crystal & symmetry & system & experimental value & theory & remark & result \\
\hline
Cd4ZnTe5 & R3m & (11-20) surface, 4.5 Å film & bulk Cd4ZnTe5 (alloy, F-43m): band gap 1.57 eV (300 K, optical transmission cut-on) & optB88-vdW & - & computed band gap 2.16 eV \\
triclinic Ge1 In1 O7 Sc1 Si1 & No. 1 & - & - & TPSS & doubtful: it includes the strain energy of another functional's geometry & energy of mixing from In2GeSiO7 and Sc2GeSiO7 in the Cm structure 1.808 meV/atom \\
trigonal palladium(II) selenide (PdSe) & No. 164 & - & - & r2SCAN+rVV10 & - & density of states within about 0.4 eV of the Fermi level 0.513 states/eV per atom \\
orthorhombic Ba1 Hf1 O6 Sr1 Ti1 & No. 25 & - & - & r2SCAN+D3(BJ) & - & energy of formation -3.57 eV per atom \\
Zn2InAl2GaO8 & Cm & - & - & PBE & - & mean electron mass 0.25 electron masses \\
4H-elemental silver & - & - & - & LDA & - & density of states within about 0.4 eV of the Fermi level 0.276 states/eV per atom \\
zinc-blende gallium(III) phosphide & No. 216 & Si_{Ga} defect, x_Si = 25% & undoped GaP (zinc blende, F-43m): band gap 2.26 eV (indirect) & revTPSS & - & computed widest gap near the Fermi level 1.381 eV; computed gap between filled and empty levels 0.000 eV \\
Hf2Si & I4/mcm & (101) surface, 10.0 Å film & - & LDA & - & surface energy 2.48 J/m² \\
S1 Se1 W1 & - & N_{S} defect in a sheet, on 1 of 12 sublattice sites & - & PBEsol & - & computed widest gap near the Fermi level 1.343 eV; computed gap between filled and empty levels 0.135 eV \\
tetragonal ordered Hf0.25Zr0.75O2 & No. 111 & Nb_{Zr} defect (site 1 of 2), on 1 of 6 sublattice sites & - & PBE & - & lattice constant a 5.105 Å; lattice constant c 5.223 Å; mean distance from the doped site to its 4 nearest neighbours 2.019 Å; change in volume per atom -0.962 % \\
Ruddlesden-Popper barium orthoplumbate (001) & - & film thickness 6.6 Å & - & LDA & - & electron affinity 1.85 eV \\
MnFe6 & C2/m & (100) surface, 8.9 Å film & - & PBEsol & doubtful: it includes the strain energy of another functional's geometry & surface energy 3.38 J/m² \\
Mo2 S1 Se3 Te4 W2 & - & isolated sheet & - & Stillinger-Weber (force field) & - & energy of mixing from WMoS2Te2 and WMoSe2Te2 as such sheets 1.065 meV/atom \\
Hf3ZrN4 & Pm-3m & - & - & SevenNet-l3i5 (machine-learned potential) & - & energy of formation -1.77 eV per atom \\
trigonal germanium(IV) nitride (Ge3N4) & No. 159 & C_{N} defect (site 3 of 4), on 1 of 16 sublattice sites & - & PBEsol & - & substitution energy 2.93 eV \\
chalcopyrite copper indium diselenide (110) & No. 122 & film thickness 6.2 Å & - & SevenNet-l3i5+D3(BJ) (machine-learned potential) & - & surface energy 0.53 J/m² \\
CO2 & Ima2 & - & - & HSE06@PBE & - & computed widest gap near the Fermi level 9.441 eV; computed gap between filled and empty levels 9.441 eV \\
A15 triniobium tin & - & - & a = 5.29 Å (X-ray diffraction) & r2SCAN & - & lattice constant a 5.303 Å \\
tetragonal Al5 Cu1 Ni4 & No. 83 & - & - & r2SCAN & - & density of states within about 0.4 eV of the Fermi level 0.353 states/eV per atom \\
rhombohedral Ga1 Sb1 Se2 Te1 & No. 160 & isolated sheet, 1-layer-thick film & - & PBE+D3(BJ) & - & cleavage energy 0.47 J/m² \\
rhombohedral ordered Mg0.5Cd0.5Te & No. 160 & vanadium atom occupying a Cd lattice site, on 1 of 7 sublattice sites & - & PBE & - & lattice constant a 4.613 Å; lattice constant c 22.79 Å; mean distance from the doped site to its 4 nearest neighbours 2.740 Å; change in volume per atom -1.044 % \\
tetragonal Ir1 Zr2 & No. 140 & - & - & PBEsol & - & density of states within about 0.4 eV of the Fermi level 1.127 states/eV per atom \\
ScCl3 & R-3 & sheet, 3 layers & - & r2SCAN+D3(BJ) & - & ionization potential 8.47 eV \\
ScRh3B & Pm-3m & - & - & PBEsol & - & density of states within about 0.4 eV of the Fermi level 0.513 states/eV per atom \\
monoclinic Cd2 Se3 Te1 Zn2 & No. 8 & - & - & PET-OMAD-S (machine-learned potential) & - & volume 26.5 Å³ per atom \\
zinc-blende aluminum arsenide (110) & - & film thickness 12.0 Å & - & PBEsol & - & surface energy 0.81 J/m² \\
trigonal Fe2 Mn1 (0001) & No. 164 & film thickness 11.9 Å & - & PBEsol & doubtful & net moment 1.35 μB per atom \\
delta-Ni2Al3 & - & - & - & LDA & - & density of states within about 0.2 eV of the Fermi level 0.259 states/eV per atom \\
Ge1 Te3 W1 & - & isolated sheet & - & PBEsol & - & mean distance to the nearest neighbour 2.560 Å; height between the outermost atoms 3.579 Å; lattice constant a 6.713 Å; mean distance from W to its 6 nearest neighbours 2.783 Å \\
ScHf3 & - & (0001) film, about 10 Å thick, with Zr for the outermost Hf & - & PBEsol & - & density of states within about 0.2 eV of the Fermi level 1.273 states/eV per atom \\
monoclinic Ge1 N4 Si2 & No. 11 & Se_{N} defect (site 3 of 4), on 1 of 16 sublattice sites & - & LDA & doubtful: the moment doesn't fit the electron count, so bands are partly filled on this k-mesh & net spin moment of the cell 0.829 μB; largest spin moment on one atom 0.210 μB \\
orthorhombic ordered Sn0.75Si0.25 & No. 44 & - & - & PBEsol & - & highest zone-centre vibration of the computed cell 331.1 cm⁻¹; energy of mixing from Si and Sn in the P63/mmc structure 86.25 meV/atom \\